Computed values

Mo<sub>2</sub>SeTe<sub>7</sub>W<sub>2</sub> [#6]
functional: PBE+D3(BJ)
lattice constant a: 6.283 angstrom
b: 3.452 angstrom
cell length c: 13.36 angstrom
volumetric mass density: 8.821 g cm⁻³
average nearest-neighbour interatomic distance: 2.693 angstrom
angle β between the conventional lattice vectors a and c: 95.51 degrees

GeO<sub>4</sub>Sn [#65], +4.5% uniaxial deformation along [100], cell otherwise fixed
functional: PET-MAD-S 1.6 (machine-learned potential)
remark: without LO-TO splitting
highest optical phonon frequency at Γ: 770 cm^-1

As<sub>2</sub>MoP<sub>2</sub>W [#8]
functional: PET-OMAD-S (machine-learned potential)
lowest optical-branch frequency at the BZ center (negative for an imaginary mode): 148.3 cm^-1

In2AlSb2As [P3m1], +2.4% biaxial strain in the (0001) plane, other dimensions held
functional: PBE0
calculated bandgap: 0.00 eV

MoN<sub>2</sub>Nb [#164]
functional: RPBE
density of states within about 0.2 eV of the Fermi energy: 0.405 states/eV per atom
avg. Fermi velocity v<sub>F</sub>: 5.836 10⁵ m/s

Al<sub>2</sub>AsGaSb<sub>2</sub> [#156], -2.25% (0001) biaxial strain
functional: DFT-PBEsol
V/N: 25.9 A^3/atom

AsPSb<sub>2</sub> [#198]
functional: DFT-PBE
volumetric mass density: 4.973 g cm⁻³
average nearest-neighbour interatomic distance: 2.644 angstrom
lattice constant a: 7.757 angstrom
average Sb-site bond length (4 nearest neighbors): 2.786 angstrom

CdMgO<sub>6</sub>Sn<sub>2</sub> [#146], +2% biaxial strain in (0001), no Poisson relaxation
functional: DFT-PBE
electron band mass: 0.20 m0

Al<sub>3</sub>As<sub>2</sub>Sb [#156]
functional: PBEsol+D3
electron band mass: 0.32 m0

rutile NbO<sub>2</sub>, at 6 gigapascals
functional: PET-OMat-S (machine-learned potential)
V/N: 12.0 A^3/atom
experimental value: NbO2 (I41/a) at ambient pressure: volume 11.72 Å³/atom (diffraction)

MoB4 [Immm], -1% biaxial strain in the (001) plane
functional: DFT-PBEsol
lattice constant a: 2.913 angstrom
b: 4.903 angstrom
cell length c: 5.771 angstrom
volumetric mass density: 5.609 g cm⁻³
average nearest-neighbour interatomic distance: 1.861 angstrom
shortest bond length from B to its first coordination sphere: 1.776 angstrom
experimental value: unstrained MoB4 (P63/mmc): density 6.176 g/cm³

HfPb<sub>2</sub>S<sub>6</sub>Ti [#25]
functional: DFT-PBE
remark: doubtful
hole effective mass (harmonic mean over directions): 0.621 m0

bixbyite O<sub>3</sub>Y<sub>2</sub>
functional: DFT-PBE
lattice constant a: 10.66 angstrom
volumetric mass density: 4.950 g cm⁻³
average nearest-neighbour interatomic distance: 2.264 angstrom
experimental value: a = 10.607 Å (bixbyite), density 5.01 g/cm³ (298 K)

La<sub>2</sub>MnNiS<sub>6</sub> [#225]
functional: DFT-PBEsol
V/N: 18.4 A^3/atom

HgSiTe<sub>4</sub>Zn [#82]
functional: DFT-PBE
enthalpy of formation: -0.19 eV atom⁻¹

Ru<sub>3</sub>Si<sub>3</sub>Ta<sub>2</sub>V [#38]
functional: DFT-PBEsol
enthalpy of formation: -0.62 eV atom⁻¹

Cd<sub>3</sub>S<sub>2</sub>Se [#44]
functional: PET-OMat-S (machine-learned potential)
enthalpy of formation: -0.64 eV atom⁻¹

AlC<sub>2</sub>GeTi<sub>4</sub> [#187], +1.2% (0001) biaxial strain
functional: DFT-PBE
strain component in the direction normal to (0001): -0.577 %

CHfNNb [#156]
functional: rev-vdW-DF2
calculated bandgap: 0.00 eV

Al4P3Sb [Cm], on the lattice of Ga4P3Sb
functional: DFT-PBEsol
remark: without LO-TO splitting
highest optical phonon frequency at Γ: 442 cm^-1

Ti2AlN [P63/mmc], -2% biaxial strain in the (0001) plane
functional: DFT-PBEsol
density of states within about 0.2 eV of the Fermi energy: 0.446 states/eV per atom
E<sub>strained</sub> − E<sub>unstrained</sub>: 12.03 meV/atom
average of the two in-plane principal stresses (tension taken as positive): -7.684 GPa

AuK2As [Cmcm, orthorhombic], (001) plane strained biaxially by -1%
functional: DFT-PBEsol
calculated minimum vertical band gap: 0.903 eV

CdHgS<sub>2</sub> [#156]
functional: Stillinger-Weber (force field)
remark: without LO-TO splitting
highest optical phonon frequency at Γ: 370 cm^-1

Ge<sub>3</sub>Se<sub>3</sub>SnTe [#6], -4.5% biaxial strain in (001), no Poisson relaxation
functional: rev-vdW-DF2
average nearest-neighbour interatomic distance: 2.648 angstrom
shortest bond length from Se to its first coordination sphere: 2.565 angstrom
maximum first-shell bond length around selenium: 2.969 angstrom